Simulation summary

Task: estimate the PBEsol result for GeSiTi2V2 (P4mm).
Answer: volume 14.4 Å³ per atom

Measurements on unstrained SrAl2O4 (P21) find a band gap of 6.5 eV.
Q: What does MS2 give for hexagonal strontium monoaluminate (P6_322) (with the lattice vectors of BaAl2O4)?
A: The theoretical band gap is 3.71 eV.

Q: What does r2SCAN give for AgPt2Zn (P4/mmm) (under an applied pressure of 6 GPa) (remark: without LO-TO splitting)?
A: The top optical phonon is 229 cm⁻¹.

Task: estimate the DD-r2SCANH result for BBiS4Sr (C2/m).
Answer: theoretical band gap 2.94 eV